Compound & Symmetry & Case & measured & Method & Volume per atom [Å³/atom] \\
\hline
LiSi2N3 & Pbcn & - & - & r2SCAN meta-GGA & 10 \\
C$_{3}$NRe$_{6}$ & P$\bar{6}$m2, no. 187 & - & - & r2SCAN meta-GGA & 11 \\
LiN$_{2}$Sb & I4$_{1}$/amd, no. 141 & - & - & r²SCAN+rVV10 & 11 \\
INi$_{6}$Si$_{6}$Sm$_{4}$ & P$\bar{4}$m2, no. 115 & - & - & r2SCAN meta-GGA & 18 \\
ordered AgInSe$_{0.5}$S$_{1.5}$ & C2, no. 5 & - & - & r²SCAN+rVV10 & 25 \\
As$_{2}$BeCa$_{3}$CdS$_{2}$ & R$\bar{3}$m, no. 166 & - & - & r²SCAN+rVV10 & 22 \\
Bi$_{4}$K$_{5}$LaTe$_{10}$ & C2/m, no. 12 & - & - & r²SCAN+rVV10 & 37 \\
As$_{3}$InO$_{6}$ & P$\bar{1}$, no. 2 & - & - & HSE06 hybrid DFT & 18 \\
Tb6Ni14B4C & Amm2 & no spin & - & r2SCAN meta-GGA & 13 \\
O$_{6}$PdSe$_{2}$ & P$\bar{3}$, no. 147 & - & - & r²SCAN+rVV10 & 13 \\
LiMoSe$_{2}$ & P$\bar{1}$, no. 2 & - & - & r²SCAN+rVV10 & 18 \\
B$_{4}$Fe$_{3}$V & P2$_{1}$/m, no. 11 & - & - & r2SCAN meta-GGA & 8 \\
Mg15ZnS16 & I-43m & - & - & r2SCAN meta-GGA & 22 \\
GdBa$_{35}$Ge$_{15}$AsO$_{4}$ & Pm & - & - & r2SCAN meta-GGA & 36 \\
Co$_{7}$Mn & Fm$\bar{3}$m, no. 225 & - & - & r2SCAN meta-GGA & 11 \\
K$_{8}$S$_{7}$W$_{3}$ & R$\bar{3}$, no. 148 & - & - & r2SCAN meta-GGA & 25 \\
CdZnSi2P4 & I-4 & - & - & r2SCAN meta-GGA & 20 \\
Ba2IrCu & R3m & - & - & optB86b-vdW & 34 \\
AlF$_{31}$Mg$_{7}$OZn$_{8}$ & Cm, no. 8 & - & - & r²SCAN+rVV10 & 11 \\
Mg$_{6}$N$_{16}$Ti$_{9}$ & P2, no. 3 & - & - & HSE06 hybrid DFT & 10 \\
silver(II) disulfate & C2/c, no. 15 & - & - & r2SCAN meta-GGA & 15 \\
gamma-P3N5 & Imm2 & - & volume 9.25 Å³/atom (diffraction) & r²SCAN+rVV10 & 9 \\
NaCaSbO4 & P4122 & - & - & r2SCAN meta-GGA & 14 \\
Cu$_{4}$Te$_{6}$Zr$_{3}$ & C2/m, no. 12 & - & - & r²SCAN+rVV10 & 24 \\